{"formula": "orthorhombic Ag5 In1 Sn2", "sg": "Pmm2", "case": "external pressure of 2 GPa", "xc": "DFT (LDA)", "N(E) within ~0.2 eV of EF [states/eV per atom]": 0.258}
{"formula": "Mg6As2BiSb", "sg": "Aem2", "xc": "SevenNet-l3i5 (machine-learned potential)", "K0 [GPa]": 38}
{"formula": "WMoS2Te2", "sg": "Cm", "xc": "GW (G0W0 from PBEsol)", "calculated band-gap energy [eV]": 1.1}
{"formula": "triclinic As4 Cd2 Ge1 Sn1", "sg": "P1", "xc": "DFT-PBEsol", "N(E) within ~0.4 eV of EF [states/eV per atom]": 0.184, "energy per atom referenced to the I-4 atomic arrangement [meV atom⁻¹]": 51.60}
{"formula": "trigonal Cd1 Mg1 S1 Te1", "sg": "P3m1", "case": "under biaxial strain of +3% in the (0001) plane, other dimensions fixed", "xc": "WC", "calculated min. direct gap [eV]": 0.491}
{"formula": "monoclinic O8 Rh1 Sb1 Sr4", "sg": "C2/m", "case": "uniaxial strain ε = +0.75% along [010]", "xc": "PET-MAD-S 1.6 (machine-learned potential)", "energy relative to the unstrained structure [meV atom⁻¹]": 0.591, "stress along the uniaxial loading direction (positive for tension) [GPa]": 1.733}
{"formula": "hexagonal Al1 O4 Rb1 Si1", "sg": "P63", "case": "uniaxially strained by +3% along [11-20], zero transverse strain", "xc": "DFT (LDA)", "calculated band-gap energy [eV]": 4.1}
{"formula": "tetragonal Pd4 Se1", "sg": "P-421c", "xc": "DFT-r2SCAN", "average volume per atom [Å3/atom]": 16}
{"formula": "wurtzite GaSb", "sg": "P63mc", "xc": "PET-OMat-S (machine-learned potential)", "average volume per atom [Å3/atom]": 30}
{"formula": "Pb4SnS2Te3", "sg": "C2/m", "case": "+0.5% biaxial strain in the (001) plane", "xc": "DFT (LDA)", "average volume per atom [Å3/atom]": 30}
{"formula": "trigonal Mo1 Nb1 S8 W2", "sg": "P3m1", "xc": "r2SCAN+D3(BJ)", "calculated band-gap energy [eV]": 0.0}
{"formula": "Cd2STe", "sg": "R-3m", "xc": "TPSS", "calculated band-gap energy [eV]": 0.0}
{"formula": "rock-salt SrS", "sg": "Fm-3m", "case": "uniaxial strain ε = +1% along [001]", "xc": "DFT-PBEsol", "average volume per atom [Å3/atom]": 27, "lab value": "unstrained SrS (Fm-3m): volume = 27.26 Å³/atom (diffraction)"}
{"formula": "delta-TiH2", "case": "uniaxial strain ε = +2.4% along [111]", "xc": "DFT (LDA)", "calculated band-gap energy [eV]": 0.0, "lab value": "unstrained TiH2 (Fm-3m): band gap = 0 eV (metallic, no gap)"}
{"formula": "cubic Cl3 N1 Ni3", "sg": "Pm-3m", "xc": "PET-OMat-S (machine-learned potential)", "lowest Γ-point phonon frequency excluding acoustic modes (imaginary reported as negative) [cm^-1]": -194.5}
{"formula": "monoclinic Mo4 Nb3 Ta1 W4", "sg": "Cm", "xc": "PBE+rVV10L", "remark": "doubtful: it includes the strain energy of another functional's geometry", "E_form [eV/atom]": -0.1}
{"formula": "FeMnCdPb", "sg": "P4mm", "xc": "DFT-PBEsol", "calculated density [g/cm³]": 10.27, "average nearest-neighbor distance [Å]": 2.813, "a-axis lattice constant [Å]": 3.416, "c-axis length [Å]": 5.962, "mean Mn-site bond distance (CN = 14) [Å]": 3.035}
{"formula": "Sc2In2YAlN6", "sg": "Cm", "xc": "DFT (LDA)", "remark": "doubtful: it includes the strain energy of another functional's geometry", "E_form [eV/atom]": -1.2}
{"formula": "orthorhombic Au4 Ge1 P4 Pb1", "sg": "Amm2", "xc": "PET-OMat-S (machine-learned potential)", "average volume per atom [Å3/atom]": 21}
{"formula": "rhombohedral Ni1 Pt1 Ru2 Si8", "sg": "R3m", "xc": "SevenNet-l3i5 (machine-learned potential)", "K0 [GPa]": 157}
{"formula": "α-Si3N4", "case": "+1.6% (11-20) biaxial strain", "xc": "DFT-PBE", "CBM effective mass [mₑ]": 0.46, "lab value": "Si3N4 (amorphous): electron mass = 0.5 m_e (film, approximate value)"}
{"formula": "cubic Ge1 V3", "sg": "Pm-3n", "case": "constrained to the Cr3Ge lattice", "xc": "DFT-PBEsol", "calculated band-gap energy [eV]": 0.0, "lab value": "unstrained Ge1 V3 (Pm-3n): band gap = 0 eV (a metal, no gap)"}
{"formula": "Nb3WO8", "sg": "P2/m", "case": "+1% biaxial strain in the (001) plane", "xc": "SCAN", "N(E) within ~0.4 eV of EF [states/eV per atom]": 0.423}
{"formula": "In2GaAlO6", "sg": "R3", "xc": "DFT-r2SCAN", "calculated band-gap energy [eV]": 2.8}
{"formula": "MgSiO3", "sg": "Imm2", "case": "started as Imm2", "xc": "DFT-PBEsol", "remark": "doubtful", "hole conductivity effective mass (directional harmonic mean) [mₑ]": 1.290}
{"formula": "orthorhombic As1 Cu6 Sb1 Se8", "sg": "Amm2", "case": "-0.75% (001) biaxial strain", "xc": "PET-OMat-S (machine-learned potential)", "average volume per atom [Å3/atom]": 23}
{"formula": "greenockite (CdS)", "xc": "PBEsol+D3(BJ)", "elastic modulus C33 [GPa]": 107.7, "elastic modulus C44 [GPa]": 13.26, "Poisson's ratio (Voigt–Reuss–Hill average)": 0.403, "longitudinal sound velocity vl (polycrystalline) [km/s]": 4.280, "polycrystalline shear wave velocity [km/s]": 1.725, "Debye temperature from elastic constants [K]": 202.2, "lab value": "C33 = 94.4 GPa, C44 = 14.9 GPa, Poisson's ratio = 0.38, longitudinal speed of sound = 4.24 km/s (wurtzite), transverse speed of sound = 1800 m/s (hexagonal, point group 6mm, single crystal, shear mode), Debye temperature = 219 K"}
{"formula": "Cd3S2Se", "sg": "P3m1", "xc": "HSE06@PBE", "calculated band-gap energy [eV]": 1.6}
{"formula": "monoclinic Bi1 Sb3 Se2 Te4", "sg": "Cm", "xc": "PBE+D3(BJ)", "a-axis lattice constant [Å]": 19.72, "length of lattice vector b [Å]": 4.218, "c-axis length [Å]": 7.308, "calculated density [g/cm³]": 6.842, "average nearest-neighbor distance [Å]": 2.957, "conventional-cell β [°]": 97.22}
{"formula": "rhombohedral Ga2 In1 O6 Sc1", "sg": "R3", "case": "+3% (0001) biaxial strain", "xc": "DFT-HSE06", "calculated band-gap energy [eV]": 3.6}
{"formula": "CdSbGaS4", "sg": "I-4", "xc": "DFT-PBEsol", "hole conductivity effective mass (directional harmonic mean) [mₑ]": 0.805}
{"formula": "trigonal C6 Ta4 W1 Zr1", "sg": "P3m1", "xc": "PET-OMAD-S (machine-learned potential)", "K0 [GPa]": 299}